ScMoN₃ [Ama2, orthorhombic]; M06-2X; calculated direct band gap: 5.041 eV
NaBiHf₂O₆ [Imm2, orthorhombic], uniaxial strain ∥ [001]: +1%; vdW-DF3-opt1; calculated direct band gap: 3.330 eV
ScGaAl₂N₄ [Pmm2, orthorhombic], +1.5% (001) biaxial strain; vdW-DF2; calculated direct band gap: 2.893 eV
layered perovskite Rb₂MgF₄, uniaxial strain ∥ [100]: +2%; DD-PBE0 (remark: doubtful: the differences between the cells may be largely numerical noise or rounding); calculated direct band gap: 12.07 eV
RbBr₂ [I4/mmm, tetragonal]; GW (G0W0@r²SCAN); calculated direct band gap: 4.807 eV
Ba2TlVO6 [I4/m]; rVV10; calculated direct band gap: 1.059 eV
BeZn3Te4 [P-43m]; PBEsol+D3(BJ); calculated direct band gap: 1.901 eV
Na2GeSeTe [P21/m]; revM06; calculated direct band gap: 2.981 eV
Cd₅Hg₃S₈ [P3m1, trigonal], -3% (0001) biaxial strain, out-of-plane dimension fixed; GGA-PBEsol; calculated direct band gap: 0.291 eV
Zn2PN3 [Cmc21], +2% uniaxial strain along [100], other dimensions held; HSE; calculated direct band gap: 4.853 eV
α-quartz SiO2 [P3221]; AM05; calculated direct band gap: 6.341 eV [measured: SiO2 (P42/mnm): optical gap 8.75 eV (single crystal, 290 K, optical absorption threshold)]
Tl₂HfBr₆ [C2/m, monoclinic]; r²SCAN; calculated direct band gap: 3.433 eV
Lu₄Te₃SeS₃ [C2, monoclinic]; DD-r²SCANH; calculated direct band gap: 2.306 eV
ZrSnO₄ [I4₁md, tetragonal]; HSE; calculated direct band gap: 4.122 eV
CuNbO₃ [C2/m, monoclinic], -2% (001) biaxial strain; GGA-PBEsol; calculated direct band gap: 1.270 eV [measured: unstrained CuNbO3 (C2/m): smallest direct gap 2.09 eV (powder, diffuse reflectance)]
Be₃Zn₅S₈ [P3m1, trigonal]; r²SCANh; calculated direct band gap: 4.045 eV